Simulation summary

## kotulskite (PdTe), -2.4% uniaxial deformation along [0001]
PBEsol+SOC results
DOS near E_F (about ±0.2 eV): 0.512 states/eV per atom
average electron speed at the Fermi level: 5.548 10⁵ m/s

## NaN3 (space group R-3m), +0.8% biaxial strain in the (0001) plane
PET-OMAD-S (machine-learned potential) results
average volume per atom: 14.8 Å³/atom

## rock-salt CsF
revTPSS results
B_0: 18 GPa
measured: bulk modulus 23.89 GPa (NaCl structure, 298 K, from single-crystal elastic constants)

## Ni2AgIn (space group Fm-3m)
r2SCAN meta-GGA results
ΔH_f: 0.02 eV per atom

## titanium sulfide TiS (space group #187)
DFT (PBEsol) results
average volume per atom: 14.3 Å³/atom
measured: TiS (R-3m): volume 14.86 Å³/atom (diffraction)

## CMo2N2Nb (space group #187)
PET-OMat-S (machine-learned potential) results
B_0: 341 GPa

## SnGe (space group F-43m), +0.8% biaxial strain in the (001) plane
DFT (PBEsol) results
average volume per atom: 28.7 Å³/atom

## α-AlH3, at 15 GPa
revPBE+D3(BJ) results
m_h* (harmonic average over directions): 0.659 mₑ

## tungsten hafnium nitride WHfN2 (space group #187)
DFT (PBEsol) results
DOS near E_F (about ±0.2 eV): 0.171 states/eV per atom
average electron speed at the Fermi level: 2.673 10⁵ m/s
VRH shear modulus G: 209.8 GPa
E_VRH: 516.6 GPa
C11: 601.9 GPa
C12: 190.2 GPa

## alpha-quartz SiO2 (space group P3121), +3.6% uniaxial strain along [0001]
DFT (PBEsol) results
remark: without LO-TO splitting
highest Γ-point phonon frequency: 1152 cm⁻¹
measured: unstrained SiO2 (P3221): highest zone-centre phonon 1157 cm⁻¹ (1.5 K, infrared reflectivity fit)

## shandite-type Ni3S2Sn2, +1.2% uniaxial deformation along [0001]
DFT (PBEsol) results
ρ_ab (phonon-limited, 300 K): 37.04 μΩ-cm
phonon-limited electrical resistivity ρ_c at 300 K: 85.03 μΩ-cm
electron-phonon coupling strength λ: 0.424
electron mean free path at 300 K: 5.420 nm
measured: unstrained Ni3S2Sn2 (R-3m): resistivity 40 μΩ cm (polycrystal, 98% dense, 300 K, Linseis LSR3-800)

## NiCuAl2 intermetallic (space group #123)
DFT-LDA results
ΔH_f: -0.48 eV per atom

## potassium chloride KCl
PBE+D4 results
average volume per atom: 31.4 Å³/atom
measured: volume 31.15 Å³/atom (diffraction)

## hafnium niobium nitride HfNb2N3 (space group #139)
optB88-vdW results
ΔH_f: -1.41 eV per atom

## titanium tungsten germanide TiWGe (space group #160)
r2SCAN meta-GGA results
average volume per atom: 16.0 Å³/atom

## magnesium aluminum silicide MgAlSi (space group #129)
DFT (PBE) results
average volume per atom: 18.4 Å³/atom

## rock-salt CTi (space group #225)
revPBE results
DOS near E_F (about ±0.4 eV): 0.156 states/eV per atom

## ordered InP0.5Sb0.5 (space group #115)
DFT (PBEsol) results
average volume per atom: 29.7 Å³/atom

## As2GaIn2P (space group #119)
SevenNet-0 (machine-learned potential) results
average volume per atom: 26.4 Å³/atom

## iridium sulfide IrS2 (space group #136)
MS2 results
remark: doubtful: it includes the strain energy of another functional's geometry
ΔH_f: -0.10 eV per atom
measured: IrS2 (Pnma): formation enthalpy -133 kJ/mol (298 K)

## MgZnSe2 (space group R-3m), -2.4% uniaxial strain along [0001]
DFT (PBEsol) results
unit-cell parameter a: 3.816 Å
cell length c: 18.14 Å
crystal density: 5.393 g/cm3
average nearest-neighbour interatomic distance: 2.655 Å
shortest bond length from Mg to its first coordination sphere: 2.707 Å
longest Mg bond length in the first coordination shell: 2.707 Å

## ordered BeTe0.25S0.75 (space group #215)
DFT-LDA results
remark: doubtful: it includes the strain energy of another functional's geometry
mixing energy relative to BeTe and BeS in the F-43m structure: 83.95 meV/atom

## SrGaSiH (space group P3m1)
DFT (PBEsol) results
VRH shear modulus G: 45.20 GPa
E_VRH: 106.6 GPa
C11: 154.3 GPa
C12: 35.95 GPa
C13: 24.31 GPa

## zinc oxide ZnO, (0001) in-plane biaxial strain of +1%
DFT (PBEsol) results
C13: 106.3 GPa
C33: 197.6 GPa
C44: 37.16 GPa
total energy per atom referenced to zero strain: 1.125 meV/atom
average in-plane normal stress (+ tensile, − compressive): 2.131 GPa
ν_H: 0.369
measured: unstrained ZnO (P63mc): C13 105.1 GPa (single crystal), C33 210.9 GPa (single crystal, 300 K), C44 42.47 GPa (single crystal, 300 K); unstrained ZnO (hexagonal, P63mc): Poisson's ratio 0.358 (293 K, polycrystal average from single-crystal data)